trigonal Ca₂AlGaSn₂H₂ in #156
functional: r2SCAN
effective mass of electrons: 0.29 m0

cubic sodium silver hafnium telluride NaAg₃HfTe₄ in #215, +1.6% uniaxial strain along [001]
functional: PBEsol
volume: 31.3 Å^3/atom

tetragonal intermetallic IrRu₈ in #139, on the lattice of IrCu8
functional: PBEsol
density of states N(E) averaged over approximately E_F ± 0.2 eV: 0.840 states/eV per atom

tetragonal intermetallic TaNbCo₄Al₂ in #123
functional: SevenNet-l3i5 (machine-learned potential)
remark: without LO-TO splitting
highest Γ-point phonon frequency: 298 1/cm

ZrCoSi in Pnma, -3% biaxial strain in the (100) plane
functional: HISS
calculated energy band gap: 0.00 eV

cubic hafnium tungsten silicide Hf₆WSi in #200
functional: LDA
formation energy per atom: -0.08 eV/atom

tetragonal intermetallic NbPt₅Zn₂ in #139
functional: PBEsol
density of states N(E) averaged over approximately E_F ± 0.2 eV: 0.411 states/eV per atom

hexagonal manganese nitride Mn₃N in #182, -1.6% biaxial strain in the (10-10) plane
functional: r2SCAN
net magnetic moment μ: 2.29 μ_B/atom

orthorhombic copper vanadium oxide CuV₂O₆ in #38
functional: OFR2
volume: 14.2 Å^3/atom

monoclinic hafnium indium telluride Hf₂InTe₄ in #10
functional: MACE-MPA-0 (machine-learned potential)
bulk modulus B: 24 GPa

triclinic C₂H₁₄F₄O₅TeZr in #2
functional: rVV10
formation energy per atom: -1.29 eV/atom

NaLi2WF6 in R-3
functional: SevenNet-l3i5 (machine-learned potential)
C44: 11.47 GPa
Hill-averaged Poisson ratio: 0.343
polycrystalline longitudinal sound velocity: 3.705 km s⁻¹
speed of sound (shear waves, polycrystal): 1.811 km s⁻¹
Debye temperature from elastic constants: 257.7 K

orthorhombic barium scandium sulfide Ba₂Sc₂S₅ in #46
functional: PET-OMAD-S (machine-learned potential)
volume: 26.6 Å^3/atom

monoclinic vanadium platinum sulfide VPtS₄ in #8, spins 120° spiral
functional: LDA
largest atomic spin magnetic moment: 0.275 μ_B
total energy difference ΔE relative to the FM-initialised state: 7.230 meV per V atom

rhombohedral silver molybdenum bromide Ag₂MoBr₆ in #148, +1% uniaxial strain along [11-20], other dimensions held
functional: r²SCAN+rVV10
net magnetic moment μ: 0.22 μ_B/atom

tetragonal AgIn₃As₂Te₂ in #115
functional: PET-OMat-S (machine-learned potential)
bulk modulus B: 41 GPa

hexagonal intermetallic PdNiSn in #189
functional: MACE-MPA-0 (machine-learned potential)
remark: without LO-TO splitting
highest Γ-point phonon frequency: 210 1/cm

monoclinic lithium copper tantalum sulfide Li₂CuTaS₄ in #7
functional: r2SCAN
effective mass of electrons: 1.27 m0

tetragonal intermetallic MoRu₂Ni in #123
functional: PBEsol
density of states N(E) averaged over approximately E_F ± 0.2 eV: 0.697 states/eV per atom
Fermi velocity averaged over the Fermi surface: 4.446 10⁵ m/s

monoclinic LaHO₂ in #11
functional: HSE06
calculated minimum direct energy gap: 5.699 eV

CuFeBr2I2 in P1, -1% biaxial strain in the (001) plane
functional: r2SCAN
largest atomic spin magnetic moment: 3.725 μ_B
strain-induced change in total energy: 0.196 meV/atom
mean in-plane normal stress in the tension-positive convention: -0.097 GPa

YB2C2 in P4/mbm
functional: r2SCAN
unit cell dimension a: 5.337 Å
lattice constant c: 3.584 Å
ρ: 4.377 g/cm^3
average distance from each atom to its closest neighbor: 1.753 Å
experimental value: a = 5.351, c = 3.561 Å (powder X-ray diffraction)

monoclinic strontium hafnium bismuth oxide Sr₂HfBiO₆ in #14
functional: PBEsol
reflectivity at 589 nm: 24.54 %
refractive index at 589 nm: 2.098
Im(ñ) at 589 nm: 1.234
refractive index at 193 nm: 2.384
Im(ñ) at 193 nm: 1.359

orthorhombic ZnInPO in #26, -2.25% uniaxial strain along [100]
functional: PBEsol
density of states N(E) averaged over approximately E_F ± 0.2 eV: 0.096 states/eV per atom
strain-induced change in total energy: 2.651 meV/atom
σ (uniaxial, tension positive): -2.049 GPa

tetragonal yttrium titanium nitride YTi₂N₃ in #139
functional: AM05
density of states N(E) averaged over approximately E_F ± 0.2 eV: 0.412 states/eV per atom

AlCoSe3 in Cmc21, on the lattice of FeCoSe3
functional: r2SCAN
density of states N(E) averaged over approximately E_F ± 0.2 eV: 0.277 states/eV per atom

monoclinic intermetallic RuNi₂Cu₃ in #6, +2% biaxial strain in the (010) plane, other dimensions held
functional: HSE06
calculated energy band gap: 0.00 eV

AgAlS2 in P-4m2
functional: r²SCANh
calculated energy band gap: 2.71 eV
experimental value: AgAlS2 (I-42d): band gap = 3.19 eV (the energy of the direct band-edge exciton, at 300 K, by thermoreflectance spectroscopy, on a single crystal)

monoclinic FeNO₄ in #5
functional: PBEsol
remark: doubtful
effective mass of electrons: 7.25 m0

triclinic C₁₆H₄Cl₄N₄ in #2
functional: rVV10
effective mass of electrons: 4.01 m0

Hf2N2Se in P-3m1
functional: r2SCAN
formation energy per atom: -1.96 eV/atom

triclinic C₅H₅N₃O in #2, at 2 GPa
functional: mBJ
calculated energy band gap: 3.34 eV